Simulation summary

1. triclinic CaNa3O5Ta [P-1, triclinic]: r²SCAN volume 12 Å³/atom
2. EuAlGeH [P3m1]: r²SCAN volume 18 Å³/atom
3. orthorhombic Ba2In3La7N3 [Cmmm, orthorhombic]: GGA-PBE volume 29 Å³/atom
4. cotunnite-type CaH2 [Pnma, orthorhombic]: r2SCAN+rVV10 volume 12 Å³/atom [expt.: volume 12.25 Å³/atom (150 K, diffraction)]
5. monoclinic P5S2Si8 [C2/m, monoclinic]: r²SCAN volume 28 Å³/atom
6. hexagonal CsCuO4Y2 [P-6m2, hexagonal]: r2SCAN+rVV10 volume 17 Å³/atom
7. orthorhombic F7Ga2Na [Imma, orthorhombic]: r²SCAN volume 14 Å³/atom
8. cubic Hg3Zr [Pm-3m, cubic]: r²SCAN volume 21 Å³/atom [expt.: volume 20.79 Å³/atom (diffraction)]